Simulation summary

## Re₂VS₄Se₂, atomically thin sheet, +4% equibiaxial in-plane strain
PBEsol results
computed VBM–CBM gap: 0.00 eV

## zirconium diselenide (ZrSe₂), atomically thin sheet
HSE06 results
computed VBM–CBM gap: 1.04 eV

## NbCrN₂ (P4/mmm, No. 123), +3% [100] uniaxial strain, lateral dimensions fixed
HSE06 results
computed VBM–CBM gap: 0.00 eV

## ZrS2, sheet, +1.5% biaxial strain in its plane
HSE06@PBE results
computed VBM–CBM gap: 2.01 eV

## CsSbP₂O₈ (P3̄, No. 147)
HSE06@PBE results
computed VBM–CBM gap: 5.07 eV

## Cd₄S₃Se (P4̄3m, No. 215), -1% strain applied along the [110] axis
HSE06@PBE results
computed VBM–CBM gap: 1.66 eV

## Si₂GeO₆ (C222, No. 21), (001) plane strained biaxially by -1%
PBE results
computed VBM–CBM gap: 4.48 eV

## Hf₂ZrNbO₈ (P4̄m2, No. 115)
rev-vdW-DF2 results
computed VBM–CBM gap: 0.00 eV

## W₄S₇Se (P3m1, No. 156), (0001) plane strained biaxially by -0.5%
PBE+D3(BJ) results
computed VBM–CBM gap: 0.77 eV

## ZrPtS₂Se₂ (P2/m, No. 10)
HSE06 results
computed VBM–CBM gap: 0.90 eV

## SrCaTi₂O₆ (I4̄2m, No. 121)
HSE06 results
computed VBM–CBM gap: 3.62 eV

## W₃MoS₈ (P6̄m2, No. 187), +0.5% strain applied along the [11̄00] axis
PBE+D3(BJ) results
computed VBM–CBM gap: 0.82 eV
experiment: Mo0.25W0.75S2 (alloy, P63/mmc): optical gap = 1.9 eV (1 layer, reflectance contrast at room temperature)